DFT results

At the HSE06 level, CaMgPCl (P63mc) shows a total magnetic moment per atom of 0.00 μB per atom.
At the r2SCAN level, Cu1 Mg1 P1 S4 (I-4, #82) shows a formation energy from the elements of -0.71 eV per atom.
According to r2SCAN+rVV10, B4 Ga3 In1 O12 (R-3, #148) has a volume per atom of 9.0 Å^3/atom.
At the r2SCAN level, O7 Sn2 Ta2 (C2/c, #15) shows a volume per atom of 15.2 Å^3/atom. In experiments on O7 Sn2 Ta2 (Fd-3m), the volume is 13.04 Å³/atom (diffraction).
At the r2SCAN level, Ga3 Mn1 Ru2 (P4/mmm, #123) shows a formation energy from the elements of -0.32 eV per atom.
At the r2SCAN level, Au1 Ba2 C8 Pt1 (P-6m2, #187) shows a total magnetic moment per atom of 0.00 μB per atom.
At the r2SCAN level, a (100) slab of Al1 Pt2 Zn1 (P21, #4) (remark: on (100), C next to Pt, O to Al, Pt and Zn) shows a r²SCAN co-adsorption energy of adjacent CO2 fragments of -0.56 eV.
According to r2SCAN+rVV10, In17CmAs6Se36 (P1) has a formation energy from the elements of -0.56 eV per atom.
According to HSE06, O13 Y2 Zr5 (R3, #146) has a theoretical band-gap energy of 5.49 eV.
At the HSE06 level, Ba3 Hf2 Nb1 O12 Ta1 (Cm, #8) shows a formation energy from the elements of -3.22 eV per atom.
At the r2SCAN level, a (221) slab of Co2 Fe1 Mn1 (P4/mmm, #123) shows a workfunction of 4.15 eV.
At the r2SCAN level, a (130) slab of Fe2 Ge1 Nb2 Si1 (Pmc21, #26) shows a workfunction of 4.36 eV.